Calculated properties

1. In$_{3}$GaSe$_{4}$ (P3m1, #156), (0001)-plane biaxial strain: +1%: HSE06@PBE computed band gap 0.71 eV
2. Ge$_{2}$Si$_{5}$C$_{5}$ (P3m1, #156), at 1 gigapascals: GGA-PBEsol computed band gap 0.00 eV
3. PbCl2-type CaF$_{2}$, ε_[010] = -3%, uniaxial: r²SCAN computed band gap 8.62 eV [measured: unstrained CaF2 (Fm-3m): band gap 12.6 eV]
4. beta-K$_{2}$CO$_{3}$ (C2/c, #15), ε_[010] = +0.5%, uniaxial: HSE06@PBE computed band gap 5.88 eV
5. antifluorite Li$_{2}$O: GW (G0W0@PBEsol) computed band gap 7.37 eV [measured: band gap 8.0 eV]
6. WMoS$_{4}$, two-dimensional crystal, keeping the WMoSe$_{4}$ lattice: PBE0@PBE computed band gap 2.01 eV
7. Ga$_{2}$InB$_{3}$N$_{6}$ (P3m1, #156): HSE06@PBE computed band gap 1.48 eV
8. WAlN$_{2}$ (P3m1, #156), (0001)-plane biaxial strain: +3%: PW91 computed band gap 0.00 eV